Compound & Space group & System & Functional & Remark & Phonon-limited resistivity at 300 K [μΩ cm] & measured \\
\hline
Ta$_{2}$CdC & No. 194 & - & PBEsol & - & 39.9 & - \\
Rh$_{2}$LiSi$_{2}$ & No. 127 & in the Rh$_{2}$PdSi$_{2}$ lattice & PBEsol & doubtful & 26.3 & - \\
B2 YIn & - & - & PBEsol & - & 28.0 & - \\
columbium (Nb) & No. 166 & - & PBEsol & - & 17.7 & Nb (bcc, Im-3m): resistivity 12.5 μΩ cm (273 K) \\
ZrV$_{2}$Ga$_{4}$ & No. 139 & - & r2SCAN & - & 39.3 & - \\
LaZr$_{2}$Ir$_{2}$ & No. 139 & in the LaTa$_{2}$Ir$_{2}$ lattice & r2SCAN & - & 31.6 & - \\
palladium monogermanide (PdGe) & No. 129 & - & r2SCAN & - & 11.7 & PdGe (Pnma): resistivity 30 μΩ cm (film, 295 K) \\
Au$_{2}$Cu$_{3}$ & No. 166 & - & PBEsol & - & 6.2 & - \\
Ta$_{2}$Nb$_{4}$C$_{3}$ & No. 164 & - & PBEsol & - & 26.7 & - \\
Hf2Nb2CN2 & Imm2 & - & r2SCAN & - & 41.2 & - \\
Sc$_{2}$S & No. 164 & in the Sc$_{2}$Se lattice & PBEsol & - & 58.1 & - \\
GaBNSb & No. 156 & +3.6% biaxial strain parallel to (0001), zero out-of-plane strain & PBEsol & - & 57.0 & - \\
Ga$_2$AgMo & P4/mmm & - & r2SCAN & - & 24.2 & - \\
TiZr3Ga2 & Fmm2 & - & r2SCAN & - & 49.8 & - \\
NiCuIn & No. 216 & - & PBEsol & - & 8.0 & - \\
nickel monoboride (NiB) & No. 62 & - & r2SCAN & - & 14.8 & NiB (Cmcm): resistivity 50 μΩ cm (298 K) \\